DFT results

Within PBEsol, MgSc₃Co₂ (space group P4/mmm) is found to have a spin polarization near the Fermi level of 9.63 %.
Within PBEsol, Y2MoNbSi2 (space group P-4m2) is found to have a spin polarization near the Fermi level of -6.79 %, a C11 of 145.5 GPa, a C12 of 150.8 GPa, a C13 of 66.15 GPa, a C33 of 203.6 GPa and a C44 of 75.72 GPa.
Within r2SCAN+rVV10, rhombohedral LaFeO₃ (space group R3̄c) is found to have a spin polarization near the Fermi level of -17.38 % and a highest spin moment of any atom of 3.996 μB. Experiment gives LaFeO3 (orthorhombic perovskite, Pnma) an ordered moment of 4.6 μB (for Fe).
Within HSE06, Au2CrO2 (space group P-3m1) is found to have a spin polarization near the Fermi level of 76.47 % and a highest spin moment of any atom of 2.582 μB.
Eu₂Co₄AsP₃ (space group Amm2) was studied in HSEsol, where its spin polarization near the Fermi level equals 18.27 % and its highest spin moment of any atom equals 6.866 μB.
Re₂CoSn₃ (space group Cmmm) (on the lattice of Mn2CoSn3) was studied in HSE06, where its spin polarization near the Fermi level equals 8.77 % and its highest spin moment of any atom equals 2.170 μB.
MnSb₂ (space group I4/mcm) was studied in LDA (remark: doubtful), where its spin polarization near the Fermi level equals 0.02 %.
Ni₂Ta₄S₇O₅ (space group Amm2) was studied in optB88-vdW (remark: doubtful), where its spin polarization near the Fermi level equals -15.37 %.
Y₂MoWO₈ (space group C2) was studied in PBEsol (remark: doubtful: two programs disagree under PBEsol), where its spin polarization near the Fermi level equals 31.39 % and its highest spin moment of any atom equals 0.753 μB.
Mn2CoSn (space group F-43m) (+1% biaxial strain in the (111) plane) was studied in AM05 (remark: doubtful: the run may have ended in a false, metastable or unconverged electronic or spin state), where its spin polarization near the Fermi level equals -59.36 % and its highest spin moment of any atom equals 3.304 μB.
Ag₃PdNi (space group P2/m) (at 16 GPa) was studied in r2SCAN (remark: doubtful), where its spin polarization near the Fermi level equals -35.30 % and its highest spin moment of any atom equals 0.521 μB.
Within r2SCAN+D3(BJ), TaV₂S₅Se (space group P3m1) is found to have a spin polarization near the Fermi level of -30.27 % and a highest spin moment of any atom of 1.031 μB.
Within r2SCAN+rVV10, C15b HfNi₅ is found to have a spin polarization near the Fermi level of -50.37 % and a highest spin moment of any atom of 0.601 μB.
Tl2VF6 (space group Fm-3m) was studied in r2SCAN, where its spin polarization near the Fermi level equals 100 %.
Within r2SCAN, EuCu₂Sn₂ (space group C2/m) (on the lattice of CaCu2Sn2) is found to have a spin polarization near the Fermi level of 62.19 % and a highest spin moment of any atom of 6.830 μB.
Ba₂IrNiO₆ (space group I4/mmm) (on the lattice of Sr2IrNiO6) was studied in PBEsol, where its spin polarization near the Fermi level equals 39.54 %.
CrTe2 (space group Pa-3) was studied in r2SCAN (remark: doubtful), where its spin polarization near the Fermi level equals 6.17 %.
Within rVV10, TaMoS₃Te (space group P3m1) (+2% biaxial strain in the (0001) plane, other dimensions held) is found to have a spin polarization near the Fermi level of 0.55 %, a highest spin moment of any atom of 0.244 μB, a strain energy of 8.980 meV atom⁻¹ and a mean in-plane normal stress in the tension-positive convention of 3.338 GPa.
Within OFR2, VFeBi (space group P63/mmc) (remark: doubtful) is found to have a spin polarization near the Fermi level of 28.38 % and a highest spin moment of any atom of 1.459 μB.
RuCuBi₂O₆ (space group R3) (at 2 GPa) was studied in PBEsol (remark: not the ground state), where its spin polarization near the Fermi level equals -5.42 %.
Within PBEsol, CeAu₂Mg (space group Fm3̄m) is found to have a spin polarization near the Fermi level of 51.72 % and a highest spin moment of any atom of 0.438 μB.
Within SCAN, Mo₂InGaO₆ (space group Pm) (remark: doubtful) is found to have a spin polarization near the Fermi level of 30.13 %.
Within HSE06, BaNiBiO₆ (space group P312) (on the lattice of BaPtBiO6) is found to have a spin polarization near the Fermi level of -100 % and a highest spin moment of any atom of 0.188 μB.
Within PBEsol, Zr2CuPdAl2 (space group C2/m) is found to have a spin polarization near the Fermi level of 9.46 %, an isotropic shear modulus μ (Hill approximation) of 70.79 GPa, a VRH Young's modulus of 181.6 GPa, a ν_VRH of 0.282, a longitudinal wave speed c_L in a polycrystal of 5.818 km/s and a transverse sound velocity v_t of the polycrystalline aggregate of 3.204 km/s.
Within PBEsol, TiN (space group Pm-3m) is found to have a spin polarization near the Fermi level of -12.54 %, a highest spin moment of any atom of 0.134 μB, a direction-averaged Drude plasma frequency of 4.032 eV and a ρ × λ (directional average) of 9.987 10⁻¹⁶ Ω m². When TiN (Fm-3m) is measured, the plasma energy is 7 eV.
Y₂Mn₂CoCuGe₄ (space group C222) was studied in HISS (remark: doubtful), where its spin polarization near the Fermi level equals -25.13 %.
Within r2SCAN, ZrCuAl (space group Imma) is found to have a spin polarization near the Fermi level of -3.38 % and a highest spin moment of any atom of 0.712 μB.
Co2Si (space group Fm-3m) was studied in r2SCAN (remark: doubtful), where its spin polarization near the Fermi level equals -28.71 % and its highest spin moment of any atom equals 0.231 μB.
Within HSE06, LaCo₂NiCu₂ (space group Cccm) is found to have a spin polarization near the Fermi level of 15.31 % and a highest spin moment of any atom of 1.885 μB.
TiV₂CN₂ (space group P3m1) was studied in r2SCAN, where its spin polarization near the Fermi level equals -28.81 % and its highest spin moment of any atom equals 0.513 μB.
BaEu₄Y (space group P4/mmm) (on the lattice of BaEu4Ca) was studied in r2SCAN, where its spin polarization near the Fermi level equals 39.83 % and its highest spin moment of any atom equals 7.494 μB.
ScCo₄Au (space group F4̄3m) was studied in HSE06, where its spin polarization near the Fermi level equals -41.78 % and its highest spin moment of any atom equals 1.972 μB.